## ScCuSnS3 in No. 36, (110) face, 3.6 Å thick layer
MACE-MPA-0 (machine-learned potential) results
surface energy: 0.4 J/m^2

## ordered Mg0.25Cd0.25Zn0.5Se in No. 121, copper atom occupying a magnesium lattice site (Cu_Mg), 1 of 5 replaced
r²SCAN+D3(BJ)-ATM results
substitution energy: 3.1 eV

## YbNi2B2C in No. 139, (100) face, 6.9 Å thick layer
HSE06 hybrid DFT results
remark: doubtful: it includes the strain energy of another functional's geometry
surface energy: 1.9 J/m^2

## LiSrCuF6 in No. 149
DFT (PBEsol) results
maximum site-projected spin moment: 1.128 μ_B

## HfAuN, (010) film, about 10 Å thick (on the ordered crystal's own axes), with Ag for the outermost Au
HSE06 hybrid DFT results
remark: doubtful
density of states within about 0.2 eV of the Fermi energy: 0.247 states/eV per atom

## BaAg2BSe4 in No. 121, (100) face, 6.8 Å thick layer
r2SCAN meta-GGA results
average nearest-neighbour interatomic distance: 2.345 Å
film thickness (nucleus to nucleus): 5.971 Å
separation of the closest pair of atoms: 2.050 Å

## Cd4AsSe2I in No. 121, neutral iodine vacancy (V_I), supercell of 32 atoms
DSH results
calculated width of the largest electronic gap close to E_F: 0.859 eV
calculated energy separation between the highest filled and lowest empty states: 0.000 eV

## Hf2CrMn3 in R-3m, Re substituting for Mn, 1 in 12
r2SCAN meta-GGA results
remark: doubtful
density of states within about 0.4 eV of the Fermi energy: 0.668 states/eV per atom
degree of spin polarisation around E_F: 0.78 %
net μ_spin per cell: 13.45 μ_B
maximum site-projected spin moment: 2.815 μ_B

## Ag3AuSn4Sb4 in P-43m
DFT (PBEsol) results
heat of formation: 0.0 eV atom⁻¹

## In4Au8Bi3Sb in Fmm2
DFT (PBEsol) results
volume: 23 Å^3/atom

## La2InBi5 in No. 65, mercury atom occupying an indium lattice site (Hg_In), 1 of 4 replaced
r2SCAN meta-GGA results
density of states within about 0.4 eV of the Fermi energy: 0.579 states/eV per atom

## Ge3Si2C in I-4m2
MACE-MPA-0 (machine-learned potential) results
remark: without LO-TO splitting
highest Γ-point phonon frequency: 470 1/cm

## Sr2PtSn6 in P-3m1, (0001) surface, 12.0 Å film
HSE06 hybrid DFT results
electron work function: 4.3 eV

## CoCu3Al in No. 107
SevenNet-0 (machine-learned potential) results
remark: doubtful: it relaxed to a cell whose proportions differ from the given one's by over 8%; without LO-TO splitting
highest Γ-point phonon frequency: 310 1/cm

## Ti3Ir2Pd in No. 123
HSE06 hybrid DFT results
remark: doubtful: it includes the strain energy of another functional's geometry
heat of formation: -0.9 eV atom⁻¹

## ScRh3B in Pm-3m, neutral Rh vacancy, 35-atom cell
DFT (PBEsol) results
density of states within about 0.4 eV of the Fermi energy: 0.496 states/eV per atom

## Hf6GaP2 in No. 189
optB88-vdW results
calculated band gap E_g: 0.0 eV

## ordered Ta0.25Nb0.75W in No. 47, molybdenum atom occupying a tungsten lattice site (Mo_W) (next to 8 Nb), 12.5% Mo doping
r2SCAN meta-GGA results
a-axis lattice constant: 3.227 Å
b lattice parameter: 4.553 Å
cell parameter along the c axis: 9.144 Å
mean dopant-site bond length (CN = 8): 2.794 Å
per-atom volume change ΔV/V_0: -0.022 %

## Pb2SiO4 in No. 62
r2SCAN meta-GGA results
volume: 15 Å^3/atom
experimental value: Pb2SiO4 (C2): volume 16.01 Å³/atom (diffraction)

## GaAlPAs in P3m1
HSE06 hybrid DFT results
heat of formation: -0.6 eV atom⁻¹

## GeO, As substituting for O in a sheet, 25% As
WC results
remark: doubtful
electron work function: 4.0 eV

## ordered In0.6Ga0.4N in No. 119, oxygen atom occupying a nitrogen lattice site (O_N) (next to 4 Ga), 1 of 25 replaced
r2SCAN meta-GGA results
calculated width of the largest electronic gap close to E_F: 0.324 eV
calculated energy separation between the highest filled and lowest empty states: 0.000 eV

## 6R-TaSe2, cobalt atom occupying a tantalum lattice site (Co_Ta) (site 2 of 2), 1 of 8 replaced
PET-OMat-S (machine-learned potential) results
remark: doubtful: it includes the strain energy of another functional's geometry
substitution energy: 1.9 eV

## EuAl2Ge2 in No. 164, (11-20) face, 4.2 Å thick layer
DFT (PBEsol) results
degree of spin polarisation around E_F: 94.78 %
maximum site-projected spin moment: 6.819 μ_B